{"formula": "AgCsF3", "sg": "I4/mcm", "case": "ε_biax = +1.6% in the (001) plane", "xc": "DFT-r2SCAN", "average volume per atom [Å3/atom]": 17.8, "lab value": "unstrained AgCsF3 (I4/mcm): volume = 17.94 Å³/atom (diffraction)"}
{"formula": "SnSi7Ge8", "sg": "Pm", "case": "ε_biax = +1% in the (100) plane", "xc": "PET-OMat-S (machine-learned potential)", "average volume per atom [Å3/atom]": 23.1}
{"formula": "TaHfC2", "sg": "P4/mmm", "xc": "DFT-r2SCAN", "average volume per atom [Å3/atom]": 11.7}
{"formula": "4H(b)-TaSe2", "xc": "PBE+D3(BJ)", "average volume per atom [Å3/atom]": 20.9, "lab value": "volume = 21.67 Å³/atom (diffraction)"}
{"formula": "InGaAl4N6", "sg": "P3m1", "case": "at 7.5 GPa", "xc": "PET-OMat-S (machine-learned potential)", "average volume per atom [Å3/atom]": 11.2}
{"formula": "Ge3Sn3Si2", "sg": "Cm", "case": "at p = 4.5 GPa", "xc": "DFT-PBE", "average volume per atom [Å3/atom]": 26.8}
{"formula": "YFe3Al9", "sg": "C2/m", "xc": "DFT-PBE", "average volume per atom [Å3/atom]": 15.1}
{"formula": "ZnPbMgS3", "sg": "Imm2", "case": "at p = 4 GPa", "xc": "MACE-MPA-0+D3(BJ) (machine-learned potential)", "average volume per atom [Å3/atom]": 18.8}
{"formula": "SnSc2PtO6", "sg": "P-6m2", "xc": "MACE-MPA-0 (machine-learned potential)", "average volume per atom [Å3/atom]": 13.2}
{"formula": "Sn4CuAg11", "sg": "Pm", "xc": "DFT-PBE", "average volume per atom [Å3/atom]": 19.0}
{"formula": "rock-salt CsBr", "sg": "Fm-3m", "case": "-3% biaxial strain in the (001) plane", "xc": "DFT-r2SCAN", "average volume per atom [Å3/atom]": 46.5}
{"formula": "ZnCdO2", "sg": "Cm", "xc": "DFT-r2SCAN", "average volume per atom [Å3/atom]": 14.0}
{"formula": "VLi3Te4", "sg": "Pm-3m", "xc": "DFT-PBEsol", "average volume per atom [Å3/atom]": 25.6}
{"formula": "Sr2TiSnO6", "sg": "P4/mmm", "xc": "DFT-PBEsol", "average volume per atom [Å3/atom]": 12.6}
{"formula": "MoWZr2N4", "sg": "Cm", "xc": "DFT-r2SCAN", "average volume per atom [Å3/atom]": 11.1}
{"formula": "SnFe4Ge7", "sg": "Amm2", "case": "ε_biax = -1% in the (100) plane", "xc": "SevenNet-l3i5 (machine-learned potential)", "average volume per atom [Å3/atom]": 14.9}